Simulation summary

Sn4Ag3SiP6 (space group I-42m, no. 121) (temperature: 900, bands: hse06, carriers: electrons, doping: 19) was studied in perturbation theory (r²SCAN), where its ε_∞ used in AMSET equals 16.5.
Within Boltzmann equation in r²SCAN+rVV10, BeCP2 (space group I-42d, no. 122) (temperature: 300) is found to have an average lattice thermal conductivity at room temperature (r2SCAN+rVV10) of 148.4 W m⁻¹ K⁻¹, a minimum principal component of κ_ph(300 K) from the BTE at the r²SCAN level of 146.96 W m⁻¹ K⁻¹, a κ_L anisotropy (max/min) at room temperature from the r²SCAN phonon BTE of 1.03, an average phonon linewidth-to-frequency ratio at room temperature from the Boltzmann transport equation with r2SCAN of 0.27 % and a Wigner coherence term as a fraction of the total lattice thermal conductivity at room temperature (r2SCAN, Boltzmann transport) of 0.33 %.
Be3Au4 (space group Im-3m, no. 229) was studied in DFT (r2SCAN), where its crystallographic density D_x equals 13.78 g/cm³, its E_coh per atom equals 3.69 eV atom⁻¹ and its N(E_F) equals 0.29 per eV per atom.
Within r²SCAN+rVV10, SnZnN2 (space group Pmc2_1, no. 26) (temperature: 300) is found to have a largest principal value of the r2SCAN BTE lattice thermal conductivity tensor at room temperature of 65.12 W m⁻¹ K⁻¹, an average LTC at room temperature excluding isotope scattering, from r2SCAN Boltzmann transport calculations of 66.87 W m⁻¹ K⁻¹, a 4ph scattering rate Γ_4ph normalised by the total rate for heat-carrying modes at room temperature (BTE with r2SCAN force constants) of 5.8 %, a phonon mean free path at 50% cumulative lattice thermal conductivity at room temperature (BTE, r2SCAN) of 219.2 nm, a κ_lat along the a axis at room temperature from the phonon Boltzmann equation in r2SCAN of 65.12 W m⁻¹ K⁻¹ and a b-axis lattice thermal conductivity at room temperature from the Boltzmann transport equation with r2SCAN of 49.11 W m⁻¹ K⁻¹.
Within TASK, Y3AsN4 (space group R3m, no. 160) is found to have a computed energy band gap of 1.04 eV.
Within DFT (r2SCAN), the (001) surface of stannite Cu2ZnSiTe4 (space group I-42m) (remark: may be polar) is found to have a surface energy σ of 0.91 J m⁻².
Within Boltzmann equation in r²SCAN+U, V2Ti5O13 (space group P-1, no. 2) (temperature: 300) is found to have a mode-averaged phonon linewidth normalized by frequency at room temperature in r2SCAN with a Hubbard U correction of 4.1 % and a coherence fraction κ_C/κ_L at room temperature (r2SCAN+U, BTE) of 33.19 %.
LuWC2 (space group R-3m) was studied in DFT (r2SCAN), where its crystallographic density D_x equals 13.43 g/cm³, its E_coh per atom equals 7.26 eV atom⁻¹ and its N(E_F) equals 0.40 per eV per atom.
B6As (space group R-3m) was studied in HSE06, on the structure from r²SCAN+rVV10, where its high-frequency dielectric constant (HSE06) equals 7.14.
Cu2YO4 (space group I4_1/a, no. 88) was studied in r²SCAN+U, where its V/N equals 10.9 Å³ per atom.
Within DD-r²SCANH with spin-orbit coupling, GaO (space group P6_3/mmc, no. 194) is found to have a difference between the lowest direct and fundamental band gaps (E_dir − E_g) in DD-r2SCANH of 0.21 eV.
The (1 1 0) facet of Ga2OF4 (space group Cc, no. 9) was studied in DFT-PBEsol (remark: may be polar), where its surface energy σ equals 0.77 J m⁻².
Within hybrid DFT (HSE06), Sn2CuIrHf2 (space group I-42d, no. 122) is found to have a V/N of 20.4 Å³ per atom.
Ag2CdSiTe4 (space group I-42m) (temperature: 600, bands: hse06, carriers: electrons, doping: 19) was studied in strained cells' stresses (r²SCAN+rVV10), where its AMSET input longitudinal modulus equals 66 GPa.
Within DFT (r2SCAN), Au7Rb3 (space group Cmmm, no. 65) is found to have a V/N of 27.6 Å³ per atom. Experiment gives it a volume of 26.86 Å³/atom (diffraction).
Within DFT (r2SCAN), NbTiCa2O6 (space group P2_1/c, no. 14) is found to have a plasma frequency for light polarized along a of 3.14 eV, a plasma frequency along the b axis of 3.11 eV and a c-axis plasma frequency of 3.32 eV.
Within DFT (r2SCAN), AcAl2N3 (space group Cmc21) is found to have a ΔE_f of -1.51 eV atom⁻¹.
Within r²SCAN+U, MoAlO3 (space group R3m, no. 160) is found to have a ΔE_f of -2.65 eV atom⁻¹.
Within Meep, on r²SCAN, PtCo3Si4 (space group R3, no. 146) is found to have an image contrast of the mask's dense lines of 95.4 % and a reticle-induced offset in best focus between two pitches of 5.2 nm.
Within r²SCAN+rVV10, Al4Ga2Sb3As3 (space group I-42d, no. 122) is found to have a rigidity modulus of 39 GPa and a Young's modulus of 97 GPa.
Na3(CN2)(N3) (space group Pm-3m) was studied in DFT (r2SCAN), where its crystallographic density D_x equals 2.06 g/cm³, its E_hull (compound itself excluded from the hull) equals 17 meV/atom and its E_coh per atom equals 4.24 eV atom⁻¹.
IrSbTe (space group P2_13, no. 198) was studied in hybrid DFT (HSE06), where its computed energy band gap equals 1.26 eV.
BaSe2 (space group C2/c, no. 15) (temperature: 300) was studied in r²SCAN+rVV10, where its c-axis κ_lat at room temperature from first-principles Boltzmann transport (r²SCAN) equals 2.22 W m⁻¹ K⁻¹.
Within DFT (r2SCAN), the (1 1 0) facet of Ga2Pd (space group Fm-3m, no. 225) is found to have a work function Φ of 4.57 eV.
Mg5SrP4 (space group P-3m1, no. 164) was studied in DFT (r2SCAN), where its computed energy band gap equals 1.61 eV.
KDP-type NH6AsO4 was studied in an optimally tuned hybrid (PBE-based, with a spin-orbit correction), where its computed optimally tuned hybrid-functional separation between the lowest direct gap and the fundamental gap equals 0.12 eV.
Within r²SCAN+rVV10, BiAgSe2 (space group Fd-3m, no. 227) is found to have a rigidity modulus of 22 GPa and a Young's modulus of 59 GPa.
Within hybrid DFT (HSE06), NbTaO4 (space group C2/m, no. 12) is found to have a computed smallest valence-to-conduction band separation at the same k-point of 1.14 eV.
SrB2O4 (space group Pbcn, no. 60) was studied in r²SCAN+rVV10, where its net magnetic moment μ equals 0.00 μB/atom.
Au18Mg16La6Sr2Ba5Te13 (space group P4/mmm, no. 123) was studied in DFT (r2SCAN), where its crystallographic density D_x equals 7.60 g/cm³, its E_hull (compound itself excluded from the hull) equals 45 meV/atom, its E_coh per atom equals 3.76 eV atom⁻¹ and its N(E_F) equals 0.30 per eV per atom.
Within DFT (r2SCAN), Ba3Ir2O9 (space group P63/mmc) is found to have a crystallographic density D_x of 7.31 g/cm³, an E_hull (compound itself excluded from the hull) of 35 meV/atom and an E_coh per atom of 5.16 eV atom⁻¹.
Within DFT (r2SCAN), Mg6GeO8 (space group Fm-3m, no. 225) (temperature: 300) is found to have a largest principal value of the r2SCAN BTE lattice thermal conductivity tensor at room temperature of 14.93 W m⁻¹ K⁻¹, an average LTC at room temperature excluding isotope scattering, from r2SCAN Boltzmann transport calculations of 15.37 W m⁻¹ K⁻¹, a 4ph scattering rate Γ_4ph normalised by the total rate for heat-carrying modes at room temperature (BTE with r2SCAN force constants) of 3.3 %, a phonon mean free path at 50% cumulative lattice thermal conductivity at room temperature (BTE, r2SCAN) of 53.4 nm, a κ_lat along the a axis at room temperature from the phonon Boltzmann equation in r2SCAN of 14.93 W m⁻¹ K⁻¹ and a b-axis lattice thermal conductivity at room temperature from the Boltzmann transport equation with r2SCAN of 14.93 W m⁻¹ K⁻¹.